{"compound": "FeSc(AsO₄)₂", "space_group": "I4̄m2, No. 119", "system": "absolute temperature 600 K", "method": "r2SCAN+U", "lattice contribution to the thermal conductivity [W m-1 K-1]": 2.2, "isotopically pure lattice thermal conductivity [W m-1 K-1]": 2.2, "lattice thermal conductivity of a polycrystal with 100 nm grains [W m-1 K-1]": 2.0, "thermal diffusivity of the lattice [mm²/s]": 0.65, "C_V per unit volume [MJ/(m³ K)]": 3.35, "anharmonic linewidth/frequency (heat-capacity-weighted, %)": 7.6}
{"compound": "LuGaO₃", "space_group": "P6₃cm, No. 185", "method": "r2SCAN meta-GGA", "frequency-pressure slope of the highest phonon mode [cm-1/GPa]": 4.3, "γ_i of the highest-frequency mode": 1.10, "min. Grüneisen γ (modes ≥ 50 cm-1)": 0.3, "bulk modulus [GPa]": 182}
{"compound": "ScGaS₃", "space_group": "Pnma, No. 62", "system": "p-type transport", "method": "HSE06+SOC", "Seebeck coefficient at 900 K and a carrier concentration of 1e+18 cm⁻³ [uV/K]": 754, "Seebeck coefficient at 900 K and a carrier concentration of 1e+19 cm⁻³ [uV/K]": 556, "Seebeck coefficient at 900 K and a carrier concentration of 1e+20 cm⁻³ [uV/K]": 359, "Seebeck coefficient at 900 K and a carrier concentration of 1e+21 cm⁻³ [uV/K]": 173}
{"compound": "calcio-olivine (Ca₂SiO₄)", "method": "r2SCAN meta-GGA", "remark": "without LO-TO splitting", "ω_max(Γ) [cm⁻¹]": 935}
{"compound": "InGaS₃", "space_group": "Cmc2₁, No. 36", "method": "r2SCAN+rVV10 and r2SCAN", "band center of the strongest IR absorption [cm⁻¹]": 256, "intensity of the strongest infrared line [km/mol]": 373, "total intensity of the IR-active modes [km/mol]": 1760, "wavenumber of the highest-lying longitudinal polar phonon [cm⁻¹]": 419}
{"compound": "SnS₂", "space_group": "R3̄m, No. 166", "system": "electrons as charge carriers", "method": "HSE06+SOC", "Seebeck coefficient at 900 K and a carrier concentration of 1e+18 cm⁻³ [uV/K]": -693, "Seebeck coefficient at 900 K and a carrier concentration of 1e+19 cm⁻³ [uV/K]": -494, "Seebeck coefficient at 900 K and a carrier concentration of 1e+20 cm⁻³ [uV/K]": -298, "Seebeck coefficient at 900 K and a carrier concentration of 1e+21 cm⁻³ [uV/K]": -120}
{"compound": "Ag2SiO3", "space_group": "P212121", "method": "r2SCAN meta-GGA", "frequency of the highest phonon mode [cm⁻¹]": 1032, "frequency of the uppermost LO branch as q → 0 [cm⁻¹]": 1032, "first moment of the normalized phonon density of states [cm⁻¹]": 366, "Θ_D from the first moment of the phonon DOS [K]": 702, "max. phononic bandgap width [cm⁻¹]": 105, "ZPE [meV per atom]": 68.1}
{"compound": "Ta₈CN₇", "space_group": "Fm3̄m, No. 225", "system": "C 1s level, reference: graphite, in space group 194", "method": "r2SCAN meta-GGA", "XPS binding energy referenced to E_F [eV]": 283.68, "core-level shift [eV]": -0.72, "initial-state contribution to the binding energy shift [eV]": 0.40, "final-state screening contribution to the chemical shift [eV]": -1.12}
{"compound": "HfS₂", "space_group": "R3̄m, No. 166", "expt.": "HfS2 (P-3m1): highest zone-centre phonon 336 cm⁻¹ (single crystal, Raman scattering)", "method": "r2SCAN+rVV10", "remark": "without LO-TO splitting", "ω_max(Γ) [cm⁻¹]": 334}
{"compound": "CaMoN₃", "space_group": "C2/m, No. 12", "system": "absolute temperature 300 K", "method": "r2SCAN meta-GGA", "median speed of the phonons responsible for heat conduction along the hardest heat-flow direction [km s⁻¹]": 2.3, "median phonon scattering time for heat-carrying modes in the direction of poorest heat conduction [ps]": 8.6}
{"compound": "scheelite ZrGeO₄", "system": "p-type transport", "method": "r2SCAN+SOC", "Seebeck coefficient at 600 K and a carrier concentration of 1e+18 cm⁻³ [uV/K]": 844, "Seebeck coefficient at 600 K and a carrier concentration of 1e+19 cm⁻³ [uV/K]": 646, "Seebeck coefficient at 600 K and a carrier concentration of 1e+20 cm⁻³ [uV/K]": 447, "Seebeck coefficient at 600 K and a carrier concentration of 1e+21 cm⁻³ [uV/K]": 252}
{"compound": "La₃YFe₄O₁₂", "space_group": "Pm, No. 6", "system": "absolute temperature 300 K", "method": "r2SCAN+U", "phonon frequency below which 50% of the heat is carried [cm⁻¹]": 55, "phonon frequency below which 90% of the heat is carried [cm⁻¹]": 193}